1. orthorhombic ScB3N4 (space group Imm2, No. 44), at a pressure of 3 GPa: GFN1-xTB (tight binding) theoretical electronic band gap 0.78 eV
2. hexagonal PdNi2 (space group P6_3/mmc, No. 194), at a pressure of 5 GPa: PBEsol theoretical electronic band gap 0.00 eV
3. Al3As2Sb (space group P3m1): revPBE+D3(BJ) theoretical electronic band gap 0.78 eV
4. Ge3N4 (space group P31c): PBE theoretical electronic band gap 1.98 eV
5. trigonal In5GaAs6 (space group P3m1, No. 156): B3LYP (remark: doubtful: the run may have ended in a false, metastable or unconverged electronic or spin state) theoretical electronic band gap 0.44 eV
6. Ge2TeSe (space group Pmc21), -2.4% uniaxial strain along [100]: B3PW91 theoretical electronic band gap 1.16 eV
7. spinel Sn3N4, at a pressure of 6 GPa: r2SCAN theoretical electronic band gap 1.25 eV [measured: Sn3N4 (γ, spinel, Fd-3m) at ambient pressure: band gap 1.6 eV (direct, approximate)]
8. GaAsP2Se6 (space group P21): PBE theoretical electronic band gap 0.46 eV
9. tetragonal Ba2TiSi2O8 (space group P4bm, No. 100), biaxial ε∥ = +1.5%, (001) plane: r2SCAN theoretical electronic band gap 4.27 eV
10. rhombohedral SnSb2O6 (space group R3, No. 146), ordered, space group R3, 45% unlike pairs: PBEsol0 theoretical electronic band gap 2.71 eV
11. CsPbI2Br (space group P4/mmm), at 1 GPa: PBEsol theoretical electronic band gap 1.02 eV
12. hexagonal LiI, biaxial ε∥ = -2.25%, (0001) plane: GW (G0W0@PBE) theoretical electronic band gap 6.37 eV [measured: LiI (P63mc): optical gap 6.12 eV (film, exciton spectrum)]
13. orthorhombic In3NPAs (space group Imm2, No. 44): PBE theoretical electronic band gap 0.00 eV
14. orthorhombic La2TiO5 (space group Pnma, No. 62), +0.8% [100] uniaxial strain: r2SCANh theoretical electronic band gap 4.73 eV
15. monoclinic Au3CuSn4 (space group P2/m, No. 10), +3% strain along [001], no Poisson relaxation: r2SCAN theoretical electronic band gap 0.00 eV
16. hexagonal CsHgSb (space group P6_3/mmc, No. 194): HSE06 theoretical electronic band gap 0.00 eV